Simulation summary

Compound & Space group & System & expt. & Theory & Remark & Result \\
\hline
InVS₂Se₂ & P3m1, #156 & - & - & LDA & - & average DOS within approximately ±0.2 eV of the Fermi level 0.734 states/eV per atom; degree of spin polarisation around EF -25.19 %; maximum local spin moment 0.622 μB \\
In₂Ga₂Al₃P₇ & I4̄m2, #119 & under uniaxial strain of -1% in the [001] direction & - & LDA & - & theoretical minimum direct energy gap 1.445 eV \\
Hf₂CoPt₃Si₄ & C222, #21 & - & - & MACE-MPA-0 (machine-learned potential) & - & heat of formation -0.78 eV atom⁻¹ \\
HfTa₂NbC₄ & I4/mmm, #139 & (110) in-plane biaxial strain of +2.25% & - & PET-MAD-S 1.6 (machine-learned potential) & - & mean atomic volume 11.7 Å3/atom \\
wurtzite CdS & P6₃mc, #186 & - & bulk modulus 61.5 GPa & PBEsol & - & incompressibility 62 GPa \\
WMo₃Te₈ & Pmm2, #25 & - & - & rVV10 & without LO-TO splitting & highest Γ-point phonon frequency 272 1/cm \\
GeSiO4 & P321 & -0.8% biaxial strain in the (0001) plane & - & HSE06@PBE & - & theoretical electronic band gap 5.90 eV \\
1:2 ordered perovskite Ba₃MgNb₂O₉ & - & - & - & optB86b-vdW & - & theoretical electronic band gap 2.85 eV \\
hexagonal GeSb₄Te₇ & - & - & - & LDA & doubtful: the gap is so narrow that the bands may be crossed or inverted & theoretical minimum direct energy gap 0.077 eV \\
low-cristobalite GaPO₄ & - & under uniaxial strain of +0.8% in the [010] direction & unstrained GaPO4 (P3121): band gap 7.1 eV & PBEsol & - & theoretical minimum direct energy gap 4.548 eV \\
Pb₃C₂Ge & P3m1, #156 & (0001) in-plane biaxial strain of +1.5% & - & MACE-MPA-0 (machine-learned potential) & - & mean atomic volume 22.8 Å3/atom \\
LaAlNb2O8 & Cm & - & - & PBEsol & doubtful: it includes the strain energy of another functional's geometry & heat of formation -2.86 eV atom⁻¹ \\
WMoC & P3m1, #156 & - & - & revTPSS & doubtful: it includes the strain energy of another functional's geometry & heat of formation -0.08 eV atom⁻¹ \\
CdZn₂O₃ & Cm, #8 & - & - & PBEsol & - & shortest Zn–neighbor distance in the first coordination shell 1.950 Å; d_max from Zn to its first coordination shell 2.017 Å \\
CdZn₅Te₆ & P3m1, #156 & - & - & Stillinger-Weber (force field) & - & mean atomic volume 29.3 Å3/atom \\
YScAlN₃ & Imm2, #44 & - & - & r2SCAN & - & hole effective mass mh* harmonically averaged over directions 0.431 mₑ \\
K₅ClBr₄ & I4/mmm, #139 & - & - & r2SCAN & - & CBM effective mass 0.41 mₑ \\
Hf₂SiN₄ & Fd3̄m, #227 & - & - & PBEsol & - & mean atomic volume 11.4 Å3/atom \\
MgHgBr4 & P-4m2 & - & - & HSE06@PBE & - & theoretical electronic band gap 3.10 eV \\
TiBiRu₂O₆ & R3, #146 & - & - & r2SCAN & - & average DOS within approximately ±0.2 eV of the Fermi level 0.452 states/eV per atom; degree of spin polarisation around EF -97.75 %; maximum local spin moment 0.440 μB \\
YCrO₃ & Pnma, #62 & under biaxial strain of -1.5% in the (001) plane, other dimensions fixed & - & WC & not the ground state & theoretical electronic band gap 1.08 eV \\
Ca₂In₂O₅ & Ima2, #46 & - & - & PBE & - & theoretical minimum direct energy gap 1.085 eV \\
1T-SnSe2 & P-3m1 & - & volume 25.74 Å³/atom (diffraction) & PET-OMat-S+D3(BJ) (machine-learned potential) & - & mean atomic volume 25.7 Å3/atom \\
GeS & - & two-dimensional crystal & - & HSE06@PBE & - & ionization potential 5.58 eV \\
KNaNiF₄ & I4mm, #107 & - & - & PBEsol & - & net magnetic moment μ 0.29 μ_B/atom \\
Hf₂Au₃Ga₃ & Amm2, #38 & under uniaxial strain of -2.4% in the [001] direction & - & r2SCAN & - & average DOS within approximately ±0.2 eV of the Fermi level 0.456 states/eV per atom \\
CdHgZn₃Te₅ & Cc, #9 & - & - & HSE06+D3(BJ) & doubtful: it includes the strain energy of another functional's geometry & energy relative to the Cm ordering with 33% unlike pairs 0.143 meV/atom \\
HfSnSi₂O₈ & P2, #3 & (010) in-plane biaxial strain of +2% & - & PBE & - & lattice parameter a 5.429 Å; unit-cell edge length b 5.284 Å; unit-cell parameter c 5.430 Å; density ρ 5.784 g/cc; ⟨dNN⟩ 1.845 Å; shortest Si–neighbor distance in the first coordination shell 1.795 Å \\
Ge₉C & Cm, #8 & (010) in-plane biaxial strain of -1.5% & - & GFN1-xTB (tight binding) & - & mean atomic volume 21.3 Å3/atom \\
wurtzite AlAs & P63mc & on the lattice of GaAs & unstrained AlAs (sphalerite, F-43m): Debye temperature 417 K & r2SCAN & - & elastic Debye temperature θD 402.3 K \\
BaAl2TiO6 & R32 & - & - & PBEsol & - & wavenumber of the lowest-lying optical phonon at the Brillouin zone centre (negative if imaginary) -322.3 1/cm; average ε∞ 5.809; static refractive index n(0) averaged over directions 2.410 \\
GeSnO4 & Cmmm & - & - & SevenNet-l3i5 (machine-learned potential) & - & mean atomic volume 11.2 Å3/atom \\